Simulation summary

Calculations on perovskite-type RbNbO₃ (Amm2) with HSE06 hybrid DFT yield a computed band gap of 3.76 eV. Calculations on BaNiC₂ (I4̄m2) with HSE06 hybrid DFT yield a computed band gap of 1.09 eV. Calculations on Cs4Co2Fe2O9 (C2) with r2SCAN+rVV10 yield a computed band gap of 1.39 eV. Calculations on KGaCr2O8 (C2/m) with HSE06 hybrid DFT yield a computed band gap of 3.74 eV. Calculations on Na₂LiVO₄ (Fdd2) with r2SCAN meta-GGA yield a computed band gap of 4.01 eV. Calculations on YZn₂ (Imma) with r2SCAN meta-GGA yield a computed band gap of 0.00 eV. With r2SCAN meta-GGA, we obtain for Ba₂Sc₂O₅ (Ima2) a computed band gap of 3.23 eV. Calculations on BaZn2As2 (P-3m1) with HSE06 hybrid DFT yield a computed band gap of 1.00 eV. When BaZn2As2 (tetragonal ThCr2Si2-type (beta), I4/mmm) is measured, the band gap is 0.23 eV (ceramic, four-probe dc conductivity). Calculations on KFeF₄ (Pm) with DFT (PBE) yield a computed band gap of 0.40 eV. Calculations on SrBC₂Br (P2₁) with r2SCAN meta-GGA yield a computed band gap of 0.63 eV. With HSE06 hybrid DFT, we obtain for LiSrBi (Pnma) a computed band gap of 1.08 eV. With HSE06 hybrid DFT, we obtain for BaRhBi (P2₁3) a computed band gap of 0.00 eV. Calculations on ordered Ba₀.₈Ca₀.₂S (R3̄m) with r2SCAN+rVV10 yield a computed band gap of 2.41 eV. Calculations on K₂LiPS₄ (P4̄2m) with HSE06 hybrid DFT yield a computed band gap of 3.89 eV. Calculations on Sr₂CoWO₆ (C2/m) with r2SCAN+U yield a computed band gap of 2.54 eV. With HSE06 hybrid DFT, we obtain for CsLiTe (P4/nmm) a computed band gap of 3.06 eV.